Simulation summary

CoAg2Cu5 [P3m1] by PBE -> E$_{f}$ 0.16 eV atom⁻¹
Sc2InN3 [P-3m1] by LDA -> configurational energy relative to the ordered C2/m structure containing 44% unlike pairs -4.940 meV atom⁻¹
Zr3V2Si3 [Cmcm] by PBE -> E$_{f}$ -0.73 eV atom⁻¹
TaFe$_{3}$ [Fm-3m] by PBE -> volume 12.8 Å³/atom
CaCr$_{2}$PAs [I4mm] by TPSS -> density of states N(E) averaged over approximately E$_{F}$ ± 0.2 eV 0.851 states/eV per atom, spin polarization ratio near the Fermi energy 23.23 %, largest on-site spin moment 1.493 μB
WMo$_{3}$Te$_{8}$ [P-6m2], +3% uniaxial strain along [0001] by rev-vdW-DF2 -> m$_{e}$* 0.51 m_0
In$_{3}$AlGa$_{2}$P$_{3}$As$_{3}$ [P31c] by PBE -> ρ$_{calc}$ 4.585 g/cm3, mean nearest-neighbour (NN) spacing 2.503 Å, cell parameter a 7.126 Å, c-axis length 13.65 Å
AuAgHg2 [Pmm2] by PBE -> density of states at the Fermi energy 0.333 states/eV per atom
Mg$_{2}$SnSiO$_{6}$ [R3] by MACE-MPA-0 (machine-learned potential) -> polycrystalline shear modulus in the Voigt-Reuss-Hill approximation 84.71 GPa, aggregate Young's modulus Y (VRH) 214.9 GPa, elastic tensor component C$_{11}$ 322.9 GPa, elastic tensor component C$_{12}$ 125.0 GPa, elastic tensor component C$_{13}$ 66.63 GPa, elastic tensor component C$_{33}$ 253.8 GPa
rutile GeO$_{2}$, -1.2% uniaxial strain along [001] by rigid-ion Morse (force field) -> volume 9.4 Å³/atom; vs experiment: unstrained GeO2 (P42/mnm): volume = 9.26 Å³/atom (diffraction)
GaSb, +2% uniaxial strain along [110] by MACE-MPA-0 (machine-learned potential) (remark: without LO-TO splitting) -> ω$_{max}$(Γ) 199 cm⁻¹; vs experiment: unstrained GaSb (zinc blende, F-43m): highest zone-centre phonon = 225.6 cm⁻¹ (Raman scattering)
SnSi$_{4}$Ge$_{5}$ [I-4] by r²SCAN -> E$_{f}$ 0.03 eV atom⁻¹